## WMo₂Pt (space group P4/mmm)
r²SCAN results
energy of formation: -0.05 eV/atom

## ZnO (space group F-43m), -1.5% uniaxial strain along [111]
PBEsol results
volume: 11.7 Å³/atom
measured: unstrained ZnO (P63mc): volume 11.90 Å³/atom (293 K, diffraction)

## half-Heusler HfNiSn (space group F4̄3m)
PBEsol results
remark: without LO-TO splitting
top optical phonon: 230 cm-1

## AlBNAs (space group R3m)
PBE+rVV10L results
remark: doubtful: the gap is so narrow that the bands may be inverted
mean electron mass: 0.35 m_e

## hexagonal Li₃P, +1% (112̄0) biaxial strain
PBE results
hole mass (harmonic mean over directions): 0.618 m_e

## SrZnPF (space group P4/nmm)
PBEsol results
mean electron mass: 0.25 m_e

## TaTi₂C₂N (space group P3̄m1)
PET-OMat-S (machine-learned potential) results
bulk modulus: 265 GPa

## TaGe₃ (space group I4/mmm)
LDA results
density of states within about 0.2 eV of the Fermi level: 0.687 states/eV per atom
mean Fermi velocity: 5.529 10⁵ m/s